Computed values

Task: estimate the r²SCAN result for titanium orthosilicate in P2 (+1.5% [100]/[001] shear strain).
Answer: calculated bandgap 4.51 eV

Task: estimate the MACE-MPA-0 (machine-learned potential) result for ordered W0.5Mo0.5N in Cc (remark: doubtful).
Answer: G_H 223.5 GPa, E_VRH 575.0 GPa, ν_VRH 0.287, speed of sound (longitudinal, polycrystalline) 7.618 km s⁻¹, transverse sound velocity v_t of the polycrystalline aggregate 4.167 km s⁻¹ and θ_D from the mean sound velocity 643.6 K

Q: What does GGA-PBEsol give for NiAs-type magnesium telluride in P63/mmc?
A: The cell volume per atom is 25.8 Å³/atom.
In experiments on MgTe (P63mc), the volume is 33.00 Å³/atom (diffraction).

Q: What does r²SCAN give for TiMo6 in Fmmm?
A: The N(E) within ~0.2 eV of E_F is 0.678 states/eV per atom.

Task: estimate the r²SCAN result for Ba2PbSnO6 in P4/mmm ((001) plane strained biaxially by +1%, remaining dimensions unchanged).
Answer: E_strain 2.593 meV atom⁻¹ and average in-plane stress (tensile positive) 3.147 GPa

Q: What does GGA-PBEsol give for yttrium tantalate in P-4m2 (under an applied pressure of 3 GPa) (remark: doubtful)?
A: The m_h* (harmonic average over directions) is 1.365 m0.

Task: estimate the GGA-PBEsol result for a two-dimensional structure of tantalum(IV) sulfide (both in-plane lattice constants changed by +3%).
Answer: WF 5.14 eV

Task: estimate the PBE+D3(BJ) result for ordered AlSb0.5As0.5 in P3m1 (remark: without LO-TO splitting).
Answer: highest-frequency Γ mode without LO–TO splitting 360 1/cm

Task: estimate the PET-OMat-S (machine-learned potential) result for rosiaite (lead metaantimonate) ((10-10) biaxial strain, ε = +2.4%).
Answer: E_strain 8.023 meV atom⁻¹ and average in-plane stress (tensile positive) 3.442 GPa

Q: What does rev-vdW-DF2 give for ZrReS4 in P-6m2 (under an applied pressure of 2 GPa)?
A: The a is 3.372 Å, the c is 11.64 Å, the ρ is 5.877 g/cm^3, the average nearest-neighbor distance ⟨d_NN⟩ is 2.477 Å and the average of the 6 shortest interatomic distances from the Zr site is 2.535 Å.

Q: What does GGA-PBE give for RuGa in P4/mmm (at 3 GPa)?
A: The a is 3.012 Å, the c is 3.016 Å, the ρ is 10.37 g/cm^3, the average nearest-neighbor distance ⟨d_NN⟩ is 2.609 Å and the average of the 12 shortest interatomic distances from the Ru site is 2.744 Å.

Q: What does r²SCAN give for CsRbPtCl6 in F-43m?
A: The frequency of the lowest Γ-point optical mode (negative values denote imaginary frequencies) is 53.22 1/cm.

Q: What does PBE+U give for Mn4NiO5 in Amm2?
A: The cell volume per atom is 12.9 Å³/atom.

Task: estimate the PET-OMat-S (machine-learned potential) result for AuGaBi2 in P3m1 (remark: without LO-TO splitting).
Answer: highest-frequency Γ mode without LO–TO splitting 156 1/cm

Task: estimate the optB88-vdW result for phenacite-type germanium(IV) nitride (remark: doubtful: it includes the strain energy of another functional's geometry).
Answer: E_form -0.06 eV/atom
As measured, Ge3N4 (phase not stated) has a formation enthalpy of -61.9 kJ/mol (298 K).

Task: estimate the r²SCAN result for magnesium metatitanate in C2/m (remark: without LO-TO splitting).
Answer: highest-frequency Γ mode without LO–TO splitting 849 1/cm
In the lab, MgTiO3 (R-3) shows a highest zone-centre phonon of 714 cm⁻¹ (powder, 293 K, Raman spectroscopy).

Q: What does r2SCAN+rVV10 give for Li2MnCoP2 in P-4m2 ((001) biaxial strain, ε = +0.5%)?
A: The cell volume per atom is 13.2 Å³/atom.

Task: estimate the GGA-PBE result for cubic SrTiO3 in Pm-3m.
Answer: frequency of the lowest Γ-point optical mode (negative values denote imaginary frequencies) -135.1 1/cm and average ε_∞ 6.355
Measurements on it find an electronic permittivity of 5.1 (cubic perovskite, single crystal, ellipsometry).

Task: estimate the MACE-MPA-0 (machine-learned potential) result for Pb3ZrHf2O9 in P4/mmm.
Answer: frequency of the lowest Γ-point optical mode (negative values denote imaginary frequencies) -114.8 1/cm

Task: estimate the PBE+D3(BJ) result for AlBNAs in Pmm2 (constrained to the AlBNP lattice).
Answer: N(E) within ~0.2 eV of E_F 0.179 states/eV per atom

Task: estimate the SCAN result for ordered Ge0.5Sn2.5N4 in F-43m (+3% strain applied along the [001] axis) (remark: doubtful).
Answer: m_h* (harmonic average over directions) 0.760 m0

Task: estimate the HSE06@PBE result for GeBi3SbS7 in P3m1 ((0001) biaxial strain, ε = -3%).
Answer: calculated direct band gap 1.022 eV

Q: What does GGA-PBEsol give for Fe2CoNi in P4/mmm (+4.5% [001]/[100] shear strain)?
A: The largest on-site spin moment is 2.720 μ_B and the shear stress component is 5.184 GPa.

Task: estimate the GGA-PBE result for Re3B in Cmcm.
Answer: cell volume per atom 12.5 Å³/atom
In the lab, it shows a volume of 12.21 Å³/atom (diffraction).

Task: estimate the PBE+U result for GdWO4Cl in C2/m.
Answer: cell volume per atom 18.7 Å³/atom

Q: What does PET-OMat-S (machine-learned potential) give for NiCu2Al in R-3m?
A: The cell volume per atom is 12.3 Å³/atom.

Q: What does GGA-PBEsol give for bismuth oxyselenide in I4/mmm ((001) biaxial strain, ε = -1.6%)?
A: The frequency of the lowest Γ-point optical mode (negative values denote imaginary frequencies) is 63.73 1/cm.

Task: estimate the rSCAN result for TiWAs2 in Imm2.
Answer: calculated bandgap 0.00 eV

Q: What does SevenNet-0 (machine-learned potential) give for ordered Mg0.5Zn0.5O in Pmn21?
A: The relative energy vs. Pm ordering is -1.314 meV atom⁻¹.

Task: estimate the GGA-PBE result for ordered Sn0.5Ge0.25Si0.25O2 in Cmm2.
Answer: m_h* (harmonic average over directions) 1.558 m0

Q: What does r2SCAN+rVV10 give for Ga4C in P-43m?
A: The N(E) within ~0.2 eV of E_F is 0.311 states/eV per atom.

Q: What does GGA-PBEsol give for Ag2Ni3Sn2 in C2/m ((001) biaxial strain, ε = -2.4%)?
A: The largest Ni–ligand distance in the first coordination shell is 2.776 Å and the strain along the (001) plane normal is 3.223 %.